Computed values

CdZnSSe (Pmm2)
functional: PBE
calculated largest eigenvalue gap in the neighborhood of the Fermi level: 0.897 eV
calculated HOMO-LUMO gap: 0.897 eV
experimental value: Cd0.5Zn0.5S0.5Se0.5 (wurtzite, P63mc): band gap 2.45 eV (film, 300 K, optical transmission)

TiSiN$_{2}$O (P1)
functional: PBE
calculated largest eigenvalue gap in the neighborhood of the Fermi level: 2.533 eV
calculated HOMO-LUMO gap: 2.533 eV

Li$_{2}$IrReO$_{6}$ (R3)
functional: HSE06@PBE
calculated largest eigenvalue gap in the neighborhood of the Fermi level: 1.140 eV
calculated HOMO-LUMO gap: 1.140 eV

K4Na4AsPCl2 (Pm), neutral Na vacancy (next to 3 Cl and 1 P), 24-atom cell
functional: SCAN
calculated largest eigenvalue gap in the neighborhood of the Fermi level: 0.486 eV
calculated HOMO-LUMO gap: 0.000 eV

Pb$_{2}$CdS$_{2}$Se (P-3m1), neutral lead self-interstitial, 24-atom cell
functional: LAK
calculated largest eigenvalue gap in the neighborhood of the Fermi level: 0.372 eV
calculated HOMO-LUMO gap: 0.000 eV

ordered In$_{0.25}$Ga$_{0.75}$N (P3m1)
functional: PBEsol
calculated largest eigenvalue gap in the neighborhood of the Fermi level: 0.549 eV
calculated HOMO-LUMO gap: 0.549 eV
experimental value: In0.25Ga0.75N (alloy, wurtzite, P63mc): band gap 2.71 eV (film, spectroscopic ellipsometry)

ordered Cd$_{0.5}$Zn$_{0.5}$Se (R3m), indium substituting for cadmium, 1 in 7
functional: r²SCAN
calculated largest eigenvalue gap in the neighborhood of the Fermi level: 1.007 eV
calculated HOMO-LUMO gap: 0.000 eV
experimental value: undoped Cd0.5Zn0.5Se (alloy, F-43m): band gap 2.1 eV (experimental value quoted from Adachi's 2009 compilation)

Y$_{3}$InN$_{4}$ (R-3m), cadmium substituting for yttrium (site 1 of 2), 1 in 12
functional: HSE06
calculated largest eigenvalue gap in the neighborhood of the Fermi level: 1.725 eV
calculated HOMO-LUMO gap: 0.000 eV
total magnetization of the cell: 0.999 μ_B
highest spin moment of any atom: 0.135 μ_B

CdZn$_{5}$S$_{3}$Se$_{3}$ (P3m1), neutral antisite sulfur on the selenium sublattice (next to 3 Cd and 1 Zn), 36-atom cell
functional: WC
calculated largest eigenvalue gap in the neighborhood of the Fermi level: 0.909 eV
calculated HOMO-LUMO gap: 0.909 eV

GeSi$_{13}$ (Cm)
functional: PBE
calculated largest eigenvalue gap in the neighborhood of the Fermi level: 0.607 eV
calculated HOMO-LUMO gap: 0.607 eV

iron antimonate (F222), neutral vacancy on the antimony sublattice, 36-atom cell
functional: PBE
remark: doubtful
calculated largest eigenvalue gap in the neighborhood of the Fermi level: 0.218 eV

rock-salt LiCl (Fm-3m), Pt substituting for Li, 1 in 16
functional: r²SCAN
calculated largest eigenvalue gap in the neighborhood of the Fermi level: 1.710 eV
calculated HOMO-LUMO gap: 1.295 eV
experimental value: undoped LiCl (Fm-3m): band gap 9.4 eV

GeSi$_{5}$ (P2/m), neutral antisite silicon on the germanium sublattice, 24-atom cell
functional: PBEsol
calculated largest eigenvalue gap in the neighborhood of the Fermi level: 0.487 eV
calculated HOMO-LUMO gap: 0.487 eV

HfSi7C8 (Pm), neutral Si vacancy (site 2 of 7), 32-atom cell
functional: r2SCAN+rVV10
remark: doubtful: the cell, or its vacuum, may be too small for this result
calculated largest eigenvalue gap in the neighborhood of the Fermi level: 1.721 eV
calculated HOMO-LUMO gap: 1.721 eV

4H-silicon carbide (P6$_{3}$mc), neutral carbon self-interstitial, 32-atom cell
functional: HSE06
remark: doubtful
calculated largest eigenvalue gap in the neighborhood of the Fermi level: 1.168 eV
experimental value: undoped SiC (4H, P63mc): band gap 3.1 eV (298 K)

Sc4InN5 (R-3m), O substituting for N (site 2 of 3), 20% O
functional: r²SCAN
calculated largest eigenvalue gap in the neighborhood of the Fermi level: 1.146 eV
calculated HOMO-LUMO gap: 0.000 eV

manganese pyrovanadate (C2/m), neutral vacancy on the manganese sublattice, 33-atom cell
functional: r2SCAN+rVV10
calculated largest eigenvalue gap in the neighborhood of the Fermi level: 0.267 eV
calculated HOMO-LUMO gap: 0.000 eV
experimental value: undoped Mn2V2O7 (beta, monoclinic thortveitite-like, C2/m): band gap 1.75 eV (powder, UV-vis diffuse reflectance)

lithium aluminate (P3m1)
functional: r2SCAN0
calculated largest eigenvalue gap in the neighborhood of the Fermi level: 4.895 eV
calculated HOMO-LUMO gap: 4.895 eV

lithium disilicate (Ccc2)
functional: PBE
calculated largest eigenvalue gap in the neighborhood of the Fermi level: 5.457 eV
calculated HOMO-LUMO gap: 5.457 eV

ilmenite-type zinc metatitanate
functional: HSEsol
calculated largest eigenvalue gap in the neighborhood of the Fermi level: 4.761 eV
calculated HOMO-LUMO gap: 4.761 eV
experimental value: band gap 3.06 eV

tetragonal zirconia, nitrogen substituting for oxygen, 1 in 16
functional: HSE06@PBE
calculated largest eigenvalue gap in the neighborhood of the Fermi level: 2.975 eV
calculated HOMO-LUMO gap: 1.696 eV
total magnetization of the cell: 1 μ_B
highest spin moment of any atom: 0.231 μ_B
experimental value: undoped ZrO2 (tetragonal, P42/nmc): band gap 5.8 eV

V2Cl3Br3, S substituting for Cl in a sheet, 16.7% S
functional: LDA+U
remark: doubtful: the cells may differ in a second way, such as a distortion that only some of them made, so their differences needn't come from the stated change
calculated largest eigenvalue gap in the neighborhood of the Fermi level: 0.859 eV
calculated HOMO-LUMO gap: 0.859 eV

wurtzite aluminum nitride, neutral vacancy on the aluminum sublattice, under -0.5% of biaxial strain in the (0001) plane, 36-atom cell
functional: PBEsol
calculated largest eigenvalue gap in the neighborhood of the Fermi level: 3.263 eV
calculated HOMO-LUMO gap: 0.282 eV
experimental value: undoped AlN (2H, P63mc): band gap 6.2 eV (direct)

ScGa$_{2}$N$_{3}$ (P3m1)
functional: LDA
calculated largest eigenvalue gap in the neighborhood of the Fermi level: 2.376 eV
calculated HOMO-LUMO gap: 2.376 eV

AsPN$_{2}$F$_{4}$ (Cm), carbon substituting for nitrogen (site 1 of 2), 1 in 6
functional: HSE06@PBE
remark: doubtful
calculated largest eigenvalue gap in the neighborhood of the Fermi level: 2.459 eV

Mg2GaAl3O8 (Cm)
functional: PBE0@PBE
calculated largest eigenvalue gap in the neighborhood of the Fermi level: 5.856 eV
calculated HOMO-LUMO gap: 5.856 eV

YPaO4 (I41/amd)
functional: r2SCAN0
calculated largest eigenvalue gap in the neighborhood of the Fermi level: 5.644 eV
calculated HOMO-LUMO gap: 5.644 eV

H$_{2}$NiO$_{2}$ (P-3m1), iron substituting for nickel, 1 in 9
functional: rev-vdW-DF2
calculated largest eigenvalue gap in the neighborhood of the Fermi level: 0.739 eV
calculated HOMO-LUMO gap: 0.026 eV
experimental value: undoped H2NiO2 (P-3m1): band gap 3.5 eV (powder, UV-Vis diffuse reflectance edge)

CuAu-ordered In$_{0.5}$Ga$_{0.5}$P
functional: r²SCAN
calculated largest eigenvalue gap in the neighborhood of the Fermi level: 1.359 eV
calculated HOMO-LUMO gap: 1.359 eV
experimental value: In0.5Ga0.5P (alloy, F-43m): band gap 1.9 eV (295 K)

SnSi$_{6}$Ge$_{7}$ (R3), bismuth substituting for germanium (site 3 of 3), 1 in 21
functional: LDA
remark: doubtful: the k-points may have missed a band edge, or a crossing of bands
calculated largest eigenvalue gap in the neighborhood of the Fermi level: 0.500 eV

ordered GaSe$_{0.625}$S$_{0.375}$, sheet
functional: PBEsol+D3(BJ)
calculated largest eigenvalue gap in the neighborhood of the Fermi level: 2.324 eV
calculated HOMO-LUMO gap: 2.324 eV

B$_{3}$N$_{2}$P (Cm), neutral vacancy on the phosphorus sublattice (site 2 of 2), 36-atom cell
functional: PBE0@PBE
calculated largest eigenvalue gap in the neighborhood of the Fermi level: 1.504 eV
calculated HOMO-LUMO gap: 1.504 eV
total magnetization of the cell: 1 μ_B
highest spin moment of any atom: 0.070 μ_B